{"compound": "Rb₂PtH₄", "space_group": "I4/mmm, tetragonal", "method": "PBE", "average volume per atom [A^3/atom]": 22}
{"compound": "Lu₃TaO₇", "space_group": "C222₁, orthorhombic", "method": "PBEsol", "average volume per atom [A^3/atom]": 13}
{"compound": "Ag₄PbP₁₀", "space_group": "R3m, rhombohedral", "method": "PBEsol", "average volume per atom [A^3/atom]": 20}
{"compound": "Sn₂CO₆", "space_group": "C222, orthorhombic", "system": "external pressure of 3 GPa", "method": "PBE", "average volume per atom [A^3/atom]": 16}
{"compound": "cubic strontium nickel tungstate", "space_group": "Fm3̄m, cubic", "experiment": "Sr2NiWO6 (I4/m): volume = 12.22 Å³/atom (diffraction)", "method": "r2SCAN", "average volume per atom [A^3/atom]": 12}
{"compound": "Na₃CuI₄", "space_group": "R3̄m, rhombohedral", "system": "external pressure of 1.5 GPa", "method": "PBE", "average volume per atom [A^3/atom]": 29}
{"compound": "Ga2Al2P3As", "space_group": "Pm", "system": "+1.2% biaxial strain in the (100) plane", "method": "GFN1-xTB (tight binding)", "average volume per atom [A^3/atom]": 22}
{"compound": "HfNiSi₂", "space_group": "Pmn2₁, orthorhombic", "system": "+1% biaxial strain parallel to (001)", "method": "WC", "average volume per atom [A^3/atom]": 14}
{"compound": "CdZnSe₂", "space_group": "R3m, rhombohedral", "method": "PBEsol", "average volume per atom [A^3/atom]": 25}
{"compound": "CoNiCu", "space_group": "Imm2, orthorhombic", "method": "PBEsol", "average volume per atom [A^3/atom]": 11}
{"compound": "B2 CoGa", "space_group": "Pm-3m", "system": "-1.2% uniaxial strain along [110]", "experiment": "unstrained CoGa (Pm-3m): volume = 11.98 Å³/atom (diffraction)", "method": "PBE", "average volume per atom [A^3/atom]": 12}
{"compound": "Zn₂STe", "space_group": "P3m1, trigonal", "method": "SevenNet-0 (machine-learned potential)", "average volume per atom [A^3/atom]": 25}
{"compound": "MgCd₂ZnSe₄", "space_group": "I4̄, tetragonal", "system": "-1.2% biaxial strain parallel to (001)", "method": "PBE", "average volume per atom [A^3/atom]": 27}
{"compound": "MoSn₂Te₆", "space_group": "R3̄, rhombohedral", "method": "rev-vdW-DF2", "average volume per atom [A^3/atom]": 30}
{"compound": "NiSbSe₄", "space_group": "P2/m, monoclinic", "system": "+0.75% biaxial strain parallel to (001)", "method": "PBEsol", "average volume per atom [A^3/atom]": 21}
{"compound": "CdHgTe2", "space_group": "P-4m2", "method": "PBE+D3", "average volume per atom [A^3/atom]": 35}
{"compound": "WSSe", "space_group": "P3̄m1, trigonal", "system": "-0.75% axial strain in the [112̄0] direction", "method": "GFN1-xTB (tight binding)", "average volume per atom [A^3/atom]": 18}
{"compound": "titanyl fluoride (TiOF₂)", "space_group": "P4/mmm, tetragonal", "system": "external pressure of 3 GPa", "method": "PBE", "average volume per atom [A^3/atom]": 14}
{"compound": "Zn4Se3Te", "space_group": "P3m1", "method": "PBE", "average volume per atom [A^3/atom]": 25}
{"compound": "GeSnO₃", "space_group": "Amm2, orthorhombic", "method": "PBE", "average volume per atom [A^3/atom]": 14}
{"compound": "Li3NbTe3S", "space_group": "R3m", "method": "PBEsol", "average volume per atom [A^3/atom]": 32}
{"compound": "trisilicon tetranitride (Si₃N₄)", "space_group": "P6₃/m, hexagonal", "system": "at 15 GPa, starting from the P63/m structure", "experiment": "Si3N4 (P63/m) at ambient pressure: volume = 10.42 Å³/atom (diffraction)", "method": "SevenNet-0+D3(BJ) (machine-learned potential)", "average volume per atom [A^3/atom]": 10}
{"compound": "SrZnSn₂O₆", "space_group": "R3, rhombohedral", "method": "PBEsol", "average volume per atom [A^3/atom]": 13}
{"compound": "6H-ZnS", "space_group": "P63mc", "experiment": "ZnS (16-layer polytype, P63mc): volume = 19.78 Å³/atom (diffraction)", "method": "AM05", "average volume per atom [A^3/atom]": 19}
{"compound": "BiGaSe₂Te", "space_group": "R3m, rhombohedral", "method": "PBE+D3(BJ)", "average volume per atom [A^3/atom]": 27}
{"compound": "wurtzite magnesium telluride", "system": "starting from the wurtzite structure", "experiment": "volume = 32.42 Å³/atom (diffraction)", "method": "PBE", "average volume per atom [A^3/atom]": 34}
{"compound": "Zn₃CdS₂SeTe", "space_group": "Cm, monoclinic", "system": "+1% biaxial strain parallel to (001)", "method": "r2SCAN", "average volume per atom [A^3/atom]": 24}
{"compound": "CdZnS₂", "space_group": "P4̄m2, tetragonal", "method": "PBE", "average volume per atom [A^3/atom]": 23}
{"compound": "WReSe₄", "space_group": "P6̄m2, hexagonal", "method": "PBE+D3(BJ)", "average volume per atom [A^3/atom]": 19}
{"compound": "Na8Ti3SnO12", "space_group": "C2", "method": "PET-MAD-S 1.6+D3(BJ) (machine-learned potential)", "average volume per atom [A^3/atom]": 11}
{"compound": "Ti₂VCN₂", "space_group": "P3̄m1, trigonal", "system": "-1.6% axial strain in the [0001] direction", "method": "PET-MAD-S 1.6 (machine-learned potential)", "average volume per atom [A^3/atom]": 9}
{"compound": "cubic perovskite silver tantalate", "experiment": "AgTaO3 (R3c): volume = 12.10 Å³/atom (diffraction)", "method": "PBEsol", "average volume per atom [A^3/atom]": 12}